DFT results

eta-AuSn₄ in Ccce, #68
functional: PET-OMAD-S (machine-learned potential)
volume per atom: 24.8 A^3/atom
observed: AuSn4 (Aea2): volume = 24.84 Å³/atom (diffraction)